DFT results

The (001) surface plane of Mg4ThTi5O16 (Cm) was studied in DFT-r2SCAN (remark: may be polar), where its surface energy per unit area equals 0.90 J/m^2. L12 TiCo3 (compare: mixture) was studied in DFT-PBEsol, where its PBEsol equilibrium volume equals 10.98 Å3/atom, its E_form at the PBEsol level equals -0.286 eV per atom and its largest magnetic moment on any atom in GGA-PBEsol equals 0.25 μB. In the lab, TiCo3 (Pm-3m) shows a volume of 11.80 Å³/atom (diffraction). Within DD-r²SCANH, FeSi2 (Cmce) is found to have a calculated energy band gap of 1.21 eV. Experiment gives it a band gap of 0.88 eV (thermal gap, extrapolated to 0 K, intrinsic resistivity). NiTi4V7O28 (R3) was studied in DFT-r2SCAN (remark: the magnetic order is undecided), where its magnetic moment per atom equals 0.12 μB/atom.